According to MS2, monoclinic LaNbS4 in C2/c, No. 15 (remark: doubtful: it includes the strain energy of another functional's geometry) has a formation energy of -1.50 eV per atom. According to PET-OMAD-S (machine-learned potential), Ti7MnGe4 in C2/m (+1.6% biaxial strain in the (001) plane) (remark: without LO-TO splitting) has a highest zone-center phonon frequency of 359 cm⁻¹. At the r²SCAN level, orthorhombic MgHg2Be2S5 in Imm2, No. 44 shows a mean electron effective mass of 0.23 electron masses. According to PBEsol, Hf2Co in I4/mcm has a volume of 17.3 Å³ per atom. At the HSE06 level, orthorhombic Na2PdPtP2S8 in Fmmm, No. 69 shows a longitudinal speed of sound in a polycrystal of 3.364 km/s, a transverse speed of sound in a polycrystal of 1.894 km/s and an elastic Debye temperature of 215.9 K. At the SevenNet-l3i5 (machine-learned potential) level, tetragonal BaAg2Cl8 in I422, No. 97 shows a volume of 31.4 Å³ per atom. At the HSE06 level, In2PSb in C2/m shows a lowest optical phonon at the zone centre (negative if imaginary) of 73.25 cm⁻¹. At the PET-OMat-S (machine-learned potential) level, tetragonal NiCo2GeSi2 in P4mm, No. 99 shows a formation energy of -0.29 eV per atom. At the HSE06 level, trigonal CsLiPtF6 in P312, No. 149 shows a lowest optical phonon at the zone centre (negative if imaginary) of 43.62 cm⁻¹. According to r²SCAN, cubic RbTaF3 in Pm-3m, No. 221 (-1.5% biaxial strain in the (001) plane) has a calculated band gap of 0.00 eV. At the PET-MAD-S 1.6 (machine-learned potential) level, W4Si3C in Fmm2 shows a bulk modulus of 220 GPa. According to optPBE-vdW, MoAlB MAB phase in Cmcm has a volume of 11.8 Å³ per atom. Measurements on MoAlB (Cmcm) find a volume of 11.61 Å³/atom (diffraction). According to HSE06, tetragonal ZrPd5Ga in P4/mmm, No. 123 has a volume of 16.1 Å³ per atom. At the HSE06 level, rhombohedral In4AlP2Sb3 in R3m, No. 160 shows a formation energy of -0.25 eV per atom. According to r²SCAN, cubic YTiPtPd in F-43m, No. 216 has a calculated band gap of 0.00 eV. At the PBEsol level, orthorhombic CsC in Immm, No. 71 shows a volume of 33.5 Å³ per atom.